[r2SCAN+D3(BJ)] CO2 in Pbcn, at 3 GPa: volume = 11.8 Å³/atom [observed: CO2 (Pa-3) at ambient pressure: volume 14.82 Å³/atom (150 K, diffraction)]
[PBEsol] Hf3Fe2Cu in P4/mmm: density of states within about 0.2 eV of the Fermi level = 0.586 states/eV per atom
[WC] orthorhombic NTiZr₂ in Immm, No. 71: density of states within about 0.2 eV of the Fermi level = 0.795 states/eV per atom, mean Fermi velocity = 2.826 10⁵ m/s
[SCAN] tetragonal ordered In₀.₅Ga₀.₅Sb in P4/mmm, No. 123, +1% uniaxial deformation along [110]: density of states within about 0.2 eV of the Fermi level = 0.558 states/eV per atom, mean Fermi velocity = 9.182 10⁵ m/s
[LDA] TaZrTi2O8 in P422: density of states within about 0.4 eV of the Fermi level = 0.498 states/eV per atom, spin polarisation near the Fermi level = 41.04 %, largest spin moment on one atom = 0.321 μB
[PET-OMAD-S+D3(BJ) (machine-learned potential)] triclinic C₁₀H₁₆O₅ in P1, No. 1, P = 0.5 GPa: lowest optical phonon at the zone centre (negative if imaginary) = 61.34 cm⁻¹
[r2SCAN] Tl2TeCl4Br2 in I4/mmm: volume = 30.5 Å³/atom
[AM05] monoclinic Cu₂LiS₃SeTa in C2, No. 5 (remark: doubtful: it includes the strain energy of another functional's geometry): formation energy = -0.75 eV/atom
[LDA] cubic Co₄FeZr in F4̄3m, No. 216, -3.6% isotropic strain within the (001) plane: density of states within about 0.2 eV of the Fermi level = 1.195 states/eV per atom, spin polarisation near the Fermi level = -49.04 %, largest spin moment on one atom = 2.667 μB, magnetocrystalline anisotropy (positive for an easy axis) = 0.023 meV/atom, magnetocrystalline anisotropy per volume (positive for an easy axis) = 0.322 MJ/m³, orbital moment of the most magnetic element = 0.070 μB
[HSE06] melilite-type Ge₂MnOS₆Sr₂, spin polarisation off: computed band gap = 0.00 eV [observed: Ge2MnOS6Sr2 (P-421m): band gap 3.2 eV (powder, diffuse reflectance)]
[PBEsol] tetragonal ordered In₀.₅Al₀.₅Se in I4̄2d, No. 122: electron effective mass = 0.31 m_e
[OFR2] tetragonal Ag₄Si₃Sr₂ in I4̄m2, No. 119 (remark: doubtful): density of states within about 0.2 eV of the Fermi level = 0.306 states/eV per atom
[HISS] cubic Cd₈Cu₃Ir in Pm3̄m, No. 221: density of states within about 0.4 eV of the Fermi level = 0.333 states/eV per atom
[PBEsol] rhombohedral AgCa₂Cl₆Li in R3, No. 146, P = 2 GPa: median energy of the optical transitions = 8.823 eV
[MACE-MPA-0 (machine-learned potential)] trigonal Co₉FePt₂ in P3m1, No. 156, +2% isotropic strain within the (112̄0) plane: volume = 12.4 Å³/atom
[PET-OMat-S (machine-learned potential)] rhombohedral Mg₂Pt₃Y₂ in R3̄m, No. 166: bulk modulus = 86 GPa